DFT results

PBE+D3(BJ) run on TeSe (space group P3221, no. 154), neutral copper interstitial defect (Cu_i), supercell size: 24 atoms finished: maximum change in position of a host atom = 0.324 angstrom
DFT-PBEsol run on HfZrCN (space group R3m, no. 160), nitrogen-site sulfur (SN), 1/7 substitution finished: unit cell dimension a = 3.269 angstrom, c-axis length = 16.11 angstrom, ⟨d⟩ from the doped site to its 6 NNs = 2.462 angstrom, change in cell volume per atom = 3.182 %
DFT-PBEsol run on In2GaAl3N6 (space group Cm, no. 8), neutral vacancy on the aluminum sublattice (VAl) (site 1 of 3), supercell size: 36 atoms (remark: doubtful) finished: total spin moment per cell = 2.999 μ_B
PET-OMat-S (machine-learned potential) run on Nb4VSe8 (space group P63/mmc, no. 194), selenium-site iodine (I_Se) (3-fold site), 1/16 substitution finished: substitutional energy = 0.71 eV
DFT-r2SCAN run on LaAlSi (space group I41md, no. 109), neutral silicon-on-aluminum antisite (SiAl), supercell size: 30 atoms finished: average nearest-neighbor outward relaxation at the defect site = -0.026 angstrom, maximum change in position of a host atom = 0.057 angstrom
HSE06+D3(BJ) run on Mg2ZnO3 (space group P-3m1, no. 164) finished: theoretical width of the largest electronic gap close to EF = 4.867 eV, theoretical E_gap (HOMO-LUMO) = 4.867 eV
r²SCAN+D3(BJ) run on W3MoS4Te4 (space group Pm, no. 6) finished: volume = 21.7 A^3/atom
DFT-PBEsol run on Hf2Zr2CN3 (space group R3m), Bi substituting for Zr (next to 3 C and 3 N), 1 in 8 finished: unit cell dimension a = 3.243 angstrom, c-axis length = 31.79 angstrom, ⟨d⟩ from the doped site to its 6 NNs = 2.432 angstrom, change in cell volume per atom = 2.127 %
PET-OMat-S (machine-learned potential) run on Si2GeC (space group P-4m2, no. 115) finished: G_VRH = 51.94 GPa, E_VRH = 135.2 GPa, νH = 0.302, longitudinal sound speed in the polycrystalline material = 6.931 km/s, speed of sound (shear waves, polycrystal) = 3.693 km/s, Debye temperature from elastic constants = 494.3 K
MS2 run on cubic cadmium selenide (110) (space group F-43m, no. 216), film 12.9 angstroms in thickness finished: E_vac − E_VBM = 5.84 eV [observed: CdSe (wurtzite, P63mc): ionisation energy = 6.62 eV ((110) face, photothreshold)]
DFT-PBEsol run on barium monosilicide (BaSi) (space group Cmcm, no. 63), (001) surface plane, film 22.5 angstroms in thickness finished: E_surf = 0.59 J m-2
DFT (LDA) run on lead monoxide (PbO) (space group Pmn21, no. 31) (remark: doubtful) finished: volume = 17.6 A^3/atom [observed: PbO (P4/nmm): volume = 19.84 Å³/atom (diffraction)]
DFT-PBEsol run on zinc(II) oxide (ZnO) (space group F-43m, no. 216) finished: unit cell dimension a = 4.559 angstrom, D_calc = 5.706 g/cm³, average nearest-neighbor distance ⟨dNN⟩ = 1.974 angstrom, minimum interatomic distance = 1.974 angstrom [observed: a = 4.463 Å (zinc blende); ZnO (zincite, P63mc): density = 5.66 g/cm³ (293 K)]
DFT-PBE run on Mn3Sn (0001) (space group P63/mmc, no. 194), film 6.4 angstroms in thickness finished: net spin moment = 1.63 μ_B/atom
PET-OMat-S (machine-learned potential) run on Mg2CdHgTe4 (space group Cm, no. 8) finished: G_VRH = 11.98 GPa, E_VRH = 32.29 GPa
rev-vdW-DF2 run on cubic barium tin oxide, barium-site potassium (KBa), with 12.5% potassium (remark: doubtful) finished: theoretical width of the largest electronic gap close to EF = 0.705 eV [observed: undoped BaSnO3 (cubic perovskite, Pm-3m): band gap = 3.0 eV (indirect, approximate)]
MACE-MPA-0 (machine-learned potential) run on FePdNi2 (space group I4/mmm) finished: lowest ω_opt(Γ) (< 0 if imaginary) = 160.1 1/cm
PBE+D3(BJ) run on copper indium diselenide (CuInSe2) (space group P3m1, no. 156), neutral hydrogen interstitial defect (H_i), 36-atom simulation cell, with respect to the elemental phases (remark: doubtful: it includes the strain energy of another functional's geometry) finished: formation energy E_f = 0.44 eV
GLLB-SC run on wurtzite MgSe (space group P63mc) finished: theoretical bandgap = 5.00 eV [observed: MgSe (zincblende, F-43m): band gap = 4.0 eV]
DFT-PBEsol run on NaLiTa2O6 (space group R3, no. 146) finished: volume = 12.0 A^3/atom
DFT-r2SCAN run on lanthanum hexaboride (LaB6) (space group Pm-3m, no. 221), (110) surface plane, film 5.8 angstroms in thickness finished: average nearest-neighbor distance ⟨dNN⟩ = 1.873 angstrom, separation of the film's two opposite outermost atomic planes = 4.646 angstrom, minimum interatomic distance = 1.656 angstrom
HSE06@PBE run on rhombohedral LN (11-20) (space group R3c, no. 161), film 5.2 angstroms in thickness finished: theoretical Eg (direct) = 5.311 eV [observed: bulk LiNbO3 (R3c): smallest direct gap = 4.3 eV (single crystal, 298 K, direct transition)]
PBE+D3(BJ) run on tantalum diselenide (TaSe2) (space group P63/mmc, no. 194), two-dimensional structure, 5-layer finished: work function = 5.41 eV [observed: TaSe2 (P63/mmc): work function = 5.5 eV (film, 4 layers, in-situ ultraviolet photoemission)]
revPBE run on high-temperature clinoenstatite (MgSiO3) (space group C2/c), (001) surface, 9.9 Å film finished: E_vac − E_VBM = 6.00 eV
DFT-PBEsol run on PtAuIn4 (11-20) (space group R-3m, no. 166), film 9.3 angstroms in thickness finished: theoretical bandgap = 0.00 eV
DFT (LDA) run on VMoN2 (11-20) (space group P63/mmc, no. 194), film 6.9 angstroms in thickness finished: average nearest-neighbor distance ⟨dNN⟩ = 1.989 angstrom, separation of the film's two opposite outermost atomic planes = 5.415 angstrom, minimum interatomic distance = 1.925 angstrom
PBE0@PBE run on gallium(III) nitride (GaN), (110) slab, ca. 11 Å thick finished: E_vac − E_VBM = 7.01 eV
optB86b-vdW run on SnGe5Se6 (space group Pm, no. 6), neutral vacancy on the selenium sublattice (VSe) (site 2 of 4), supercell size: 24 atoms finished: theoretical E_gap (HOMO-LUMO) = 0.000 eV
DFT-PBEsol run on CdZnSeTe (space group P3m1, no. 156), cadmium-site bismuth (BiCd) (next to 4 Te), 1/8 substitution finished: unit cell dimension a = 4.272 angstrom, c-axis length = 14.36 angstrom, ⟨d⟩ from the doped site to its 4 NNs = 2.999 angstrom, change in cell volume per atom = 1.814 %
DFT-PBE run on C11b tungsten disilicide, neutral oxygen interstitial defect (O_i), 27-atom supercell, Si-rich conditions finished: formation energy E_f = 2.02 eV
DFT-PBE run on Pb4SnSe4Te (space group R3m), (11-20) surface, 4.3 Å film (remark: doubtful: it includes the strain energy of another functional's geometry) finished: E_surf = 0.17 J m-2
DFT-HSE06 run on Sr2Sb2BiP (space group Imma, no. 74) finished: theoretical bandgap = 0.00 eV